AlCu2 (No. 139); DFT (LDA); atomic volume 12 Å^3/atom
B1 ScSe; DFT-PBE; N(E) within ~0.4 eV of EF 0.624 states/eV per atom
Pt7Li (No. 225), lattice parameters set to Pt7Cu values; DFT-PBEsol; N(E) within ~0.2 eV of EF 1.070 states/eV per atom
NaInO2 (R-3m), -1.5% uniaxial strain along [0001]; DFT-PBEsol; electron effective mass m* 0.27 m_0
MgZnO2 (No. 123); DFT-HSE06; calculated Eg 3.4 eV [lab value: MgZnO2 (alloy, P63mc): band gap 4.5 eV (film)]
GaAl2P3 (No. 156); DFT-PBEsol (remark: without LO-TO splitting); highest Γ-point phonon frequency 441 1/cm
CaNi2Si2 (I4/mmm); DFT-PBEsol; formation energy per atom -0.7 eV atom⁻¹
antifluorite Li2S (Fm-3m), +1.5% shear strain between [110] and [001]; revPBE (remark: without LO-TO splitting); highest Γ-point phonon frequency 389 1/cm [lab value: unstrained Li2S (Fm-3m): highest zone-centre phonon 373 cm⁻¹ (powder, Raman spectroscopy)]
SrGa4 (No. 139); PET-OMAD-S (machine-learned potential); atomic volume 21 Å^3/atom [lab value: volume 21.19 Å³/atom (diffraction)]
zinc-blende BeSe (No. 216), uniaxially strained by +2.4% along [110]; DFT-PBEsol; bulk elastic modulus 76 GPa [lab value: unstrained BeSe (F-43m): bulk modulus 92.2 GPa]
β-LiAl (No. 227), uniaxially strained by -1.5% along [111]; PET-OMat-S (machine-learned potential); strain energy Es 1.337 meV atom⁻¹; uniaxial stress (tension positive) -1.858 GPa
GaAlNP (No. 25); PET-MAD-S 1.6 (machine-learned potential); bulk elastic modulus 124 GPa
GaB2P3 (No. 119); PET-MAD-S 1.6 (machine-learned potential); G_VRH 104.7 GPa; Young's modulus E in the Hill approximation 249.5 GPa; C11 273.4 GPa; C12 44.25 GPa; C13 79.22 GPa; C33 264.0 GPa
antifluorite Na2S; DFT-PBE; bulk elastic modulus 28 GPa [lab value: bulk modulus 49.4 GPa (antifluorite)]
AgAu (P3m1); BLYP; calculated Eg 0.0 eV
HfZrN2 (No. 123); DFT (LDA); N(E) within ~0.4 eV of EF 0.308 states/eV per atom; energy relative to the composition-weighted average of ZrN and HfN in their Fm-3m forms 3.618 meV atom⁻¹